First-principles data

According to PBE, nickel disilicide in Fm3̄m, #225 (at 6 GPa) has a V/N of 13.0 Å³ per atom. As measured, NiSi2 (Fm-3m) at ambient pressure has a volume of 13.17 Å³/atom (diffraction).
At the PBE+D3 level, gallium(III) arsenide (at 6 GPa) shows a V/N of 21.6 Å³ per atom. In the lab, GaAs (F-43m) at ambient pressure shows a volume of 22.59 Å³/atom (diffraction).
According to PET-OMat-S (machine-learned potential), BeZn2S2Se in P3m1 has a V/N of 19.4 Å³ per atom.
At the PET-OMAD-S (machine-learned potential) level, antifluorite rubidium sulphide in Fm3̄m, #225 shows a V/N of 37.6 Å³ per atom. Measurements on it find a volume of 37.31 Å³/atom (diffraction).
According to PBEsol, half-Heusler LiAlSi has a V/N of 17.2 Å³ per atom. Experiment gives it a volume of 17.38 Å³/atom (diffraction).
At the AM05 level, Sc3PtAu2 in P-3m1 shows a V/N of 18.3 Å³ per atom.
According to rSCAN, aluminum (at 3 GPa) has a V/N of 15.5 Å³ per atom. When Al (Fm-3m) at ambient pressure is measured, the volume is 16.41 Å³/atom (diffraction).
At the LDA level, B2 RuGa in Pm-3m (+1% biaxial strain in the (110) plane) shows a V/N of 13.3 Å³ per atom. Experiment gives unstrained RuGa (Pm-3m) a volume of 13.64 Å³/atom (diffraction).
At the PET-OMAD-S (machine-learned potential) level, CaAg in P4/mmm, #123 shows a V/N of 24.2 Å³ per atom. Measurements on CaAg (Cmcm) find a volume of 27.05 Å³/atom (diffraction).
At the PET-OMAD-S (machine-learned potential) level, Ir3Pt in P-6m2 shows a V/N of 14.3 Å³ per atom.
At the r2SCAN level, alpha-KHF2 in I4/mcm shows a V/N of 13.2 Å³ per atom. In experiments on KHF2 (I4/mcm), the volume is 13.68 Å³/atom (diffraction).
At the PBE+SOC level, CsCl-type HfRu shows a V/N of 17.0 Å³ per atom. When HfRu (Pm-3m) is measured, the volume is 16.77 Å³/atom (diffraction).
At the PBE level, wurtzite magnesium selenide in P6₃mc, #186 shows a V/N of 26.9 Å³ per atom.
At the r2SCAN level, rock-salt LuS in Fm-3m (-0.75% biaxial strain in the (001) plane) shows a V/N of 19.0 Å³ per atom. As measured, unstrained LuS (Fm-3m) has a volume of 18.82 Å³/atom (diffraction).
According to PBEsol, Ba4Se3O in Pm-3m has a V/N of 32.5 Å³ per atom.
At the PBEsol level, B2 MgY in Pm3̄m, #221 shows a V/N of 26.6 Å³ per atom. Experiment gives it a volume of 27.65 Å³/atom (diffraction).
At the EAM (force field) level, copper shows a V/N of 11.8 Å³ per atom. When it is measured, the volume is 11.81 Å³/atom (diffraction).
At the PET-MAD-S 1.6 (machine-learned potential) level, C15 HfZn2 in Fd-3m shows a V/N of 15.9 Å³ per atom. Measurements on it find a volume of 16.34 Å³/atom (diffraction).
At the WC level, lonsdaleite silicon ((101̄0) in-plane biaxial strain of +3%) shows a V/N of 21.3 Å³ per atom. In the lab, unstrained Si (Fd-3m) shows a volume of 20.02 Å³/atom (diffraction).
According to PBEsol, dolomite-type CdMgC₂O₆ in R3̄, #148 has a V/N of 10.3 Å³ per atom. In experiments on it, the volume is 10.30 Å³/atom (diffraction).
At the PET-OMAD-S (machine-learned potential) level, Si₂N in P4₂/mnm, #136 shows a V/N of 18.2 Å³ per atom.
According to PBEsol, B6O in R-3m (-3% biaxial strain in the (0001) plane) has a V/N of 6.9 Å³ per atom. As measured, unstrained B6O (R-3m) has a volume of 7.37 Å³/atom (diffraction).
At the Stillinger-Weber (force field) level, Hg₄Te₃S in P4̄3m, #215 shows a V/N of 31.3 Å³ per atom.
At the PBE level, tetragonal PbTiO3 in P4mm (at 20 GPa) shows a V/N of 11.4 Å³ per atom. Measurements on PbTiO3 (P4mm) at ambient pressure find a volume of 12.63 Å³/atom (diffraction).
According to PBEsol, AuGa₂ in Fm3̄m, #225 has a V/N of 18.8 Å³ per atom. As measured, it has a volume of 18.57 Å³/atom (diffraction).
According to MEAM (force field), titanium mononitride (uniaxially strained by +2.4% along [001]) has a V/N of 9.7 Å³ per atom. Measurements on unstrained TiN (Fm-3m) find a volume of 9.51 Å³/atom (diffraction).
At the r2SCAN level, Ti₂AlN MAX phase shows a V/N of 13.1 Å³ per atom.
According to LDA, ruthenium(IV) oxide in P4₂/mnm, #136 ((001) in-plane biaxial strain of +1%) has a V/N of 10.2 Å³ per atom. Measurements on unstrained RuO2 (P42/mnm) find a volume of 10.45 Å³/atom (diffraction).
According to LDA, wurtzite boron phosphide in P6₃mc, #186 has a V/N of 11.3 Å³ per atom. In experiments on BP (F-43m), the volume is 11.77 Å³/atom (diffraction).
At the PBE level, LuAuGe in P6₃mc, #186 shows a V/N of 20.5 Å³ per atom. Experiment gives it a volume of 19.68 Å³/atom (diffraction).
According to r2SCAN, RuAgCu₂ in P3m1, #156 has a V/N of 13.6 Å³ per atom.
According to CHGNet 0.3.0 (machine-learned potential), rock-salt ZrN in Fm-3m has a V/N of 12.3 Å³ per atom. Experiment gives it a volume of 11.99 Å³/atom (diffraction).